DFT results

Crystal, Space group, System, expt., Functional, Remark, Result
GeSi5, Imm2, uniaxially strained by -1.5% along [010], -, TASK, -, calculated lowest direct band-gap energy E_dir 1.528 eV
lanthanum fluoride selenide, R-3m, -, LaSeF (P4/nmm): band gap = 2.2 eV, LDA (VWN), -, calculated lowest direct band-gap energy E_dir 2.454 eV
Sc3Ru2Tl, P4/mmm, in the Sc3Ru2Al lattice, -, PBEsol+SOC, -, electronic DOS in a window of about ±0.2 eV centered on the Fermi energy 0.429 states/eV per atom
Sc2AlN3, Immm, under 4 GPa, -, GGA-PBEsol, -, distance from nitrogen to the furthest atom in its first coordination sphere 2.217 Å; ΔV/V0 -1.725 %
Mo3In, Pm-3n, -, -, GGA-PBEsol, -, formation energy per atom 0.14 eV per atom
Pt3Ni2Cd, P4/mmm, -, -, r²SCAN, doubtful, formation energy per atom -0.19 eV per atom
SrZnF4, I41/a, -, volume = 14.42 Å³/atom (diffraction), GGA-PBEsol, -, volume per atom 14.3 Å3/atom
Nb2WSi6, C222, -, -, rev-vdW-DF2, -, electronic DOS in a window of about ±0.2 eV centered on the Fermi energy 0.296 states/eV per atom
Pb2ZnO2Cl2, C2/m, -, -, r²SCAN, doubtful: it includes the strain energy of another functional's geometry, formation energy per atom -1.45 eV per atom
Ga3AsSb2, P3m1, -, -, optB86b-vdW, -, electronic DOS in a window of about ±0.2 eV centered on the Fermi energy 0.040 states/eV per atom
Zr2GeC, R3m, on the lattice of Ti2GeC, -, HSE, -, calculated energy gap 0.00 eV
Cd3Zn4S7, R3m, -, -, mBEEF, -, calculated energy gap 2.13 eV